Calculated properties

Task: estimate the r2SCAN+rVV10 result for cubic ZrW2O8 in P213.
Answer: shear modulus (isotropic average) 31.2 GPa, E_iso 84.7 GPa, isotropic Poisson's ratio 0.360, c11 156 GPa, c12 73.0 GPa and c13 73.0 GPa
Measurements on it find a C11 of 128.4 GPa (alpha, cubic, 300 K, resonant ultrasound) and a C12 of 75.5 GPa (0 K, resonant ultrasound).

Task: estimate the BEEF-vdW result for L10 PtHg.
Answer: cell volume per atom 18.7 Å³/atom
As measured, it has a volume of 16.88 Å³/atom (diffraction).

Q: What does revTPSS give for NaYTe4O10 in P42/nbc?
A: The formation energy per atom is -1.61 eV per atom.

Task: estimate the G0W0 from PBE result for 1T-ZrS2 (structure relaxed with r2SCAN+rVV10).
Answer: calculated VBM–CBM gap 1.83 eV
In the lab, it shows a band gap of 1.82 eV.

Q: What does r2SCANh give for scheelite-type BaMoO4 in I41/a (remark: of the electrons alone, at long wavelengths)?
A: The RI is 1.81 and the refractive index anisotropy (Δn) is 0.00656.

Q: What does r2SCAN+D3 give for ceria (CeO2) in Fm-3m?
A: The low-frequency dielectric constant is 27.7.
As measured, CeO2 (Fm-3m) has a static permittivity of 26 (bulk).

Task: estimate the BEEF-vdW result for Fe2Ge3 in P-4c2.
Answer: cell volume per atom 14.1 Å³/atom

Task: estimate the r2SCAN+D4 result for Cr2SiO4 in Fddd.
Answer: spin magnetic moment μS on the chromium atom 2.88 μ_B

Task: estimate the SCAN result for rutile MgF2 in P42/mnm.
Answer: formation energy per atom -3.88 eV per atom
Experimentally, it has a formation enthalpy of -1113 kJ/mol (298 K).

Q: What does rev-vdW-DF2 give for CaV2O6 in C2/m?
A: The cell volume per atom is 14.0 Å³/atom.

Q: What does revPBE give for rock-salt LiCl in Fm-3m?
A: The shear modulus (isotropic average) is 16.9 GPa, the E_iso is 42.2 GPa, the isotropic Poisson's ratio is 0.244, the c11 is 41.5 GPa, the c12 is 20.4 GPa and the c13 is 20.4 GPa.
Measurements on it find a shear modulus of 20.04 GPa (rock salt, 300 K, Hill average of single-crystal constants, ultrasonic pulse), a Young's modulus of 47.97 GPa (NaCl structure, polycrystal, 298 K, Voigt-Reuss-Hill average of single-crystal constants, from single-crystal elastic constants), a Poisson's ratio of 0.245 (298 K), a C11 of 49.27 GPa (B1, single crystal, 298 K, adiabatic) and a C12 of 22.8 GPa (rock-salt, single crystal, 298 K).

Q: What does optB86b-vdW give for rock-salt EuTe?
A: The cell volume per atom is 33.6 Å³/atom.
Measurements on it find a volume of 35.68 Å³/atom (diffraction).

Task: estimate the HSE06 result for argyrodite-type Ag7AsS6.
Answer: calculated VBM–CBM gap 1.57 eV

Q: What does PBEsol give for NaCl-type CeS?
A: The K0 is 99 GPa.
When it is measured, the bulk modulus is 82 GPa.

Task: estimate the r2SCAN with independent particles and G0W0's gap, at 589 nm result for Li2TiGeO5 in P4/nmm (on the r2SCAN structure).
Answer: RI 1.80 and refractive index anisotropy (Δn) 0.0771

Task: estimate the QSGW with the vertex result for CdSb in Pbca (on the r2SCAN+rVV10 structure).
Answer: calculated VBM–CBM gap 0.45 eV
Experiment gives it a band gap of 0.45 eV (298 K).